First-principles data

rev-vdW-DF2 run on rhombohedral In2LaSe4 (R-3m, No. 166) finished: cell volume per atom = 32 Å³ per atom
r²SCAN+rVV10 run on tetragonal AgScTe2 (P-421m, No. 113) finished: cell volume per atom = 26 Å³ per atom
r²SCAN+rVV10 run on rhombohedral BiInS2 (R-3m, No. 166) finished: cell volume per atom = 26 Å³ per atom
r²SCAN+rVV10 run on RbBi4Se7 (C2/m) finished: cell volume per atom = 33 Å³ per atom
r²SCAN run on Y6O (R-3) finished: cell volume per atom = 28 Å³ per atom
r²SCAN run on CaSnSe2 (R-3m) finished: cell volume per atom = 27 Å³ per atom
GGA-PBEsol run on Zr8C3N4 (C2/m) finished: cell volume per atom = 13 Å³ per atom
r²SCAN run on trigonal AgAuO4Sc2 (P-3m1, No. 164) finished: cell volume per atom = 14 Å³ per atom
HSEsol run on orthorhombic GaLa3Se6 (Cmc21, No. 36) finished: cell volume per atom = 29 Å³ per atom
r²SCAN run on orthorhombic KLiO (Cmce, No. 64) finished: cell volume per atom = 15 Å³ per atom
r²SCAN run on ZnInAsSe (I212121) finished: cell volume per atom = 26 Å³ per atom
r²SCAN run on orthorhombic GaGeTi (Cmcm, No. 63) finished: cell volume per atom = 16 Å³ per atom
r²SCAN run on VFe3Ni12 (P4/mmm) finished: cell volume per atom = 11 Å³ per atom
r²SCAN run on orthorhombic Pd4Sc5Si6 (Immm, No. 71) finished: cell volume per atom = 17 Å³ per atom; vs expt.: volume = 16.50 Å³/atom (293 K, diffraction)
r²SCANh run on α-zinc pyrovanadate finished: cell volume per atom = 13 Å³ per atom; vs expt.: Zn2V2O7 (C2/m): volume = 12.71 Å³/atom (diffraction)
r²SCAN run on rock salt titanium(IV) carbide finished: cell volume per atom = 10 Å³ per atom; vs expt.: volume = 10.13 Å³/atom (diffraction)
r²SCAN run on fcc rhenium finished: cell volume per atom = 15 Å³ per atom; vs expt.: Re (P63/mmc): volume = 14.71 Å³/atom (diffraction)
HSE run on tetragonal AlCuSe4Zn2 (I-42m, No. 121) finished: cell volume per atom = 23 Å³ per atom
r²SCAN run on α′-Ag3In (Pm-3m, No. 221) finished: cell volume per atom = 18 Å³ per atom; vs expt.: volume = 17.79 Å³/atom (diffraction)
r²SCAN run on orthorhombic AlLa3Ni3 (Cmcm, No. 63) finished: cell volume per atom = 22 Å³ per atom
r²SCAN run on A15 SnTa3, spin-restricted finished: cell volume per atom = 19 Å³ per atom; vs expt.: SnTa3 (Pm-3n): volume = 18.36 Å³/atom (diffraction)
r²SCAN+rVV10 run on hexagonal BrIn3La5 (P63/mcm, No. 193) finished: cell volume per atom = 32 Å³ per atom; vs expt.: volume = 31.74 Å³/atom (293 K, diffraction)
r²SCAN run on hexagonal La2P3Rh4 (P-62m, No. 189) finished: cell volume per atom = 17 Å³ per atom
r²SCAN+U+rVV10 run on orthorhombic MoO3Y (Pnma, No. 62) finished: cell volume per atom = 12 Å³ per atom